How well do first-principles methods describe C5H2S4 (P212121)?

Volume
- calculated, r2SCAN+rVV10: 15.23 Å³/atom
- experiment: 15.96 Å³/atom (294 K, diffraction)